monoclinic Sn₂SbSe₂I₃ (C2/m, No. 12) by r²SCAN+rVV10 -> calculated electronic band gap 0.71 eV; vs experimental value: Sn2SbSe2I3 (phase not stated): band gap 1.22 eV
O3-KCrO₂ by r²SCAN+U -> energy difference ΔE = E(AFM) − E(FM) with both states in the same structure -5.4 meV per magnetic atom, change in ferromagnetic stabilization energy per 1% increase in volume 1.86 meV per magnetic atom, ratio of magnetic moment magnitudes, parallel to antiparallel spin order 1.01, (V_↑↑ − V_↑↓)/V_↑↓ 0.47 %, magnitude of the change in the energy difference between parallel and antiparallel spin configurations on 1% volume expansion 1.86 meV per magnetic atom, abs(ΔV/V) required for degeneracy of the parallel and antiparallel spin configurations 1.4 %
orthorhombic Si₂As₂Te (Cmc2₁, No. 36) by r²SCAN -> E_form -0.04 eV/atom
tetragonal BaBeF₄ (I4₁/a, No. 88) by r²SCAN0 -> V/N 13.8 Å³/atom; vs experimental value: BaBeF4 (Pnma): volume 13.86 Å³/atom (diffraction)
hexagonal LuCuGe (P6₃mc, No. 186) by r²SCAN -> V/N 17.6 Å³/atom
monoclinic RbFe₂Pd₂As₂ (C2/m, No. 12) by r²SCAN -> calculated electronic band gap 0.00 eV
tetragonal Ba₂AlTaN₄ (I4̄, No. 82) by r²SCAN -> V/N 17.1 Å³/atom
orthorhombic Cs₂P₃ (Fmmm, No. 69) by QSGW -> Eg^dir (QSGW) 2.46 eV
hexagonal U₅N₄S (P6₃/mmc, No. 194) by r²SCAN -> E_form -1.50 eV/atom
triclinic Tl₃GeTe₃ (P1̄, No. 2), without spin polarization by r²SCAN+rVV10 -> shear modulus 5.7 GPa, E 15.5 GPa
tetragonal RbCdIn₂P₃ (P4₂/mmc, No. 131), element: Rb by PBEsol, harmonic -> lowest Γ-point optical phonon frequency (PBEsol, negative if imaginary) 16 cm^-1, PBEsol maximum zone-center phonon frequency without the nonanalytic term 368 cm^-1, lowest phonon frequency at cell-doubling q-points (PBEsol, negative if imaginary) -8 cm^-1, GGA-PBEsol frequency of the leading phonon instability (negative, 0 if absent) -8 cm^-1, maximum lattice vibrational frequency at the PBEsol level 368 cm^-1
U2AsP (R-3m) by r²SCAN+rVV10 -> highest magnetic moment on any atom 2.25 Bohr magnetons, saturation magnetic polarisation Js 0.00 T, unsigned degree of spin polarisation at EF 0.0 %, energy of the lowest non-ferromagnetic order relative to the ferromagnetic state -14 meV per magnetic atom
orthorhombic BeFeCrO₄ (Pnma, No. 62) by r²SCAN -> calculated density 4.67 g/cc, ΔE vs. competing phases 52 meV per atom, atomisation energy per atom 5.61 eV/atom
ScF3 (Pm-3m) by GGA-PBE -> calculated direct band gap 6.66 eV
Tl3PbF5 (P4/nmm) by HSE -> calculated direct band gap 3.88 eV
orthorhombic Gd₂FeB₆ (Pmma, No. 51) by GGA-PBE -> magnetization M 1.56 μB per atom